Task: estimate the rev-vdW-DF2 result for FeCoPI (Pmm2).
Answer: density of states within about 0.2 eV of the Fermi energy 0.588 states/eV per atom and average band velocity magnitude at EF 2.870 10⁵ m/s

Q: What does HSE06@PBE give for ordered GaSe0.625S0.375 (P3m1, no. 156) (biaxially strained by +1% in the (0001) plane)?
A: The computed Eg^dir is 1.727 eV.

Q: What does DFT-PBEsol give for PtSc6S2 (P-62m, no. 189)?
A: The formation enthalpy is -1.08 eV atom⁻¹.

Task: estimate the HSE06+D3 result for ordered GaTe0.5S0.5 (P-3m1, no. 164) (uniaxially strained by +0.8% along [1-100]).
Answer: computed Eg^dir 0.683 eV, strain energy per atom 0.337 meV per atom and uniaxial stress (tension positive) 0.660 GPa

Task: estimate the WC result for Co7Mn (Fm-3m, no. 225) (biaxially strained by +2% in the (001) plane).
Answer: density of states within about 0.2 eV of the Fermi energy 1.461 states/eV per atom, spin polarization near EF -23.18 % and maximum site-projected spin moment 2.151 Bohr magnetons

Q: What does LAK give for SnGaIr2Fe4 (P-4m2, no. 115)?
A: The total magnetic moment per atom is 1.52 μB per atom.

Task: estimate the hybrid DFT (HSE06) result for Cd4FeHf (F-43m, no. 216) (remark: not the ground state).
Answer: maximum site-projected spin moment 3.244 Bohr magnetons

Q: What does PBE0 give for CdHgMg2Se4 (P3m1, no. 156)?
A: The computed E_gap is 2.16 eV.

Q: What does DFT (r2SCAN) give for Sc4MnPd2Zn (R-3m)?
A: The volume per atom is 17.4 Å^3/atom.

Task: estimate the DFT-PBEsol result for In5AgLa (P4/mmm, no. 123).
Answer: volume per atom 25.0 Å^3/atom

Task: estimate the DFT (LDA) result for Ni4CoMn (Pmmm, no. 47).
Answer: total magnetic moment per atom 0.77 μB per atom

Q: What does DFT-PBEsol give for ordered Rb0.8Na0.2I (Immm, no. 71)?
A: The theoretical density is 3.654 g cm⁻³, the ⟨dNN⟩ is 3.497 Å, the unit-cell edge length a is 4.988 Å, the b lattice parameter is 7.185 Å, the cell parameter along the c axis is 25.35 Å and the average distance from the Na site to its 6 nearest neighbors is 3.405 Å.

Task: estimate the sX-LDA result for C4H4Cl2 (P-1, no. 2) (external pressure of 6 GPa).
Answer: computed Eg^dir 2.473 eV

Q: What does MACE-MPA-0 (machine-learned potential) give for Mn6FeCo5 (Immm)?
A: The formation enthalpy is -0.04 eV atom⁻¹.

Q: What does DFT (r2SCAN) give for Al2CoNi2Nb (Pmma, no. 51)?
A: The formation enthalpy is -0.42 eV atom⁻¹.

Task: estimate the DFT (LDA) result for Ni7Mo (P-6m2, no. 187).
Answer: formation enthalpy -0.03 eV atom⁻¹

Task: estimate the DFT-PBEsol result for CuLiK4AsSb (Cm, no. 8).
Answer: formation enthalpy -0.39 eV atom⁻¹

Q: What does DFT (r2SCAN) give for CuGePS (R3m, no. 160) (+1.5% shear deformation between [0001] and [1-100])?
A: The strain energy per atom is 0.573 meV per atom, the shear stress is 0.652 GPa and the density of states within about 0.2 eV of the Fermi energy is 0.041 states/eV per atom.

Task: estimate the hybrid DFT (HSE06) result for orthorhombic CdCu2GeS4 (biaxially strained by +1% in the (010) plane).
Answer: unit-cell edge length a 7.814 Å, b lattice parameter 6.521 Å, cell parameter along the c axis 6.380 Å, theoretical density 4.499 g cm⁻³, ⟨dNN⟩ 2.297 Å and shortest S–neighbor distance in the first coordination shell 2.232 Å
Measurements on CdCu2GeS4 (Pmn21) find a = 7.692, b = 6.555, c = 6.299 Å (diffraction, on the paper's own axes). Measurements on unstrained CdCu2GeS4 (orthorhombic, Pmn21) find a density of 4.6067 g/cm³ (from X-ray cell).

Q: What does DFT-PBEsol give for Sn4SbAs2 (P1, no. 1)?
A: The theoretical density is 6.016 g cm⁻³, the ⟨dNN⟩ is 2.729 Å, the unit-cell edge length a is 7.332 Å, the b lattice parameter is 7.373 Å and the cell parameter along the c axis is 8.218 Å.

Task: estimate the rVV10 result for Al2Ir2FeMnZr2 (P-4m2, no. 115).
Answer: total magnetic moment per atom 0.11 μB per atom

Q: What does PET-OMat-S (machine-learned potential) give for Cd3MgSeTe3 (P3m1, no. 156) (remark: without LO-TO splitting)?
A: The maximum zone-center phonon frequency (no LO-TO splitting) is 252 cm⁻¹.

Q: What does HSEsol give for Mg2AsBiO6 (R3, no. 146) (constrained to the Mg2ScBiO6 lattice)?
A: The computed E_gap is 3.71 eV.

Q: What does PET-OMat-S (machine-learned potential) give for LaPt4NiGa2 (R-3m)?
A: The formation enthalpy is -0.69 eV atom⁻¹.